Computed values

According to PET-MAD-S 1.6 (machine-learned potential), a sheet of NbS₂ has a mean in-plane stiffness (2D Young's modulus) of 73.66 N/m.
At the GGA-PBE level, MnHgTe₂ (11-20) (R3m) (film 4.5 angstroms in thickness) (remark: not the ground state) shows a net magnetization of 1.2 Bohr magnetons per atom.
According to GGA-PBEsol, NiSi (010) (Pmmn) (film 16.3 angstroms in thickness) has a nearest-neighbor distance averaged over all atoms of 2.318 Å, a slab thickness between the outermost nuclei of 14.66 Å and a closest atom–atom distance of 2.256 Å.
At the PET-OMAD-S (machine-learned potential) level, the (010) surface of RhSi (P21/c) (6.9 Å film) shows a surface energy of 1.9 J/m2.
At the DFT-LDA level, SnSiO₄ (010) (Cmmm) (film 6.4 angstroms in thickness) shows an IP of 7.8 eV.
According to PET-OMat-S (machine-learned potential), Hf4C3N (R-3m) has a cell volume per atom of 12 Å³ per atom.
At the GGA-PBEsol level, In₅P₄Sb (11-20) (R3m) (film 8.5 angstroms in thickness) shows an IP of 5.0 eV.
As measured, Ca3SnO (Pm-3m) has a volume of 22.59 Å³/atom (diffraction). According to MACE-MPA-0 (machine-learned potential), antiperovskite Ca₃SnO has a cell volume per atom of 23 Å³ per atom.